Computed values

| formula | symmetry | theory | volume [Å³ per atom] | lab value |
|---|---|---|---|---|
| hafnium monosilicide | No. 194 | GGA-PBEsol | 23.2 | HfSi (Pnma): volume 16.97 Å³/atom (diffraction) |
| Ba4AsCl5 | No. 71 | r2SCAN meta-GGA | 36.6 | - |